DFT results

1. InAl2N3 (No. 8), +3% (010) biaxial strain: PBE0@PBE calculated smallest direct gap 2.968 eV
2. CaGa2ZrO6 (No. 155): PBE calculated smallest direct gap 3.533 eV
3. K2Hg3Si2S8 (No. 5), constrained to the K2Hg3Ge2S8 lattice: PBEsol calculated smallest direct gap 2.151 eV
4. ZnBiSbTe4, atomically thin sheet: PBEsol calculated smallest direct gap 0.807 eV
5. YTaO4 (P-4m2): LDA calculated smallest direct gap 2.829 eV; vs experimental value: YTaO4 (C2/c): optical gap 5.0 eV (single crystal, absorption edge from Tauc plots of polarized transmittance)
6. InGa3O6 (R3), +2.4% uniaxial strain along [0001], other dimensions held: HSE06@PBE calculated smallest direct gap 3.293 eV; vs experimental value: In0.5Ga1.5O3 (alloy, monoclinic beta-Ga2O3 type (dominant), C2/m): band gap 4.55 eV (film)
7. Tl2SnCl6 (No. 225), -2.4% (001) biaxial strain: PBEsol0 calculated smallest direct gap 4.230 eV
8. InScNAs (No. 156): PBE0 calculated smallest direct gap 1.337 eV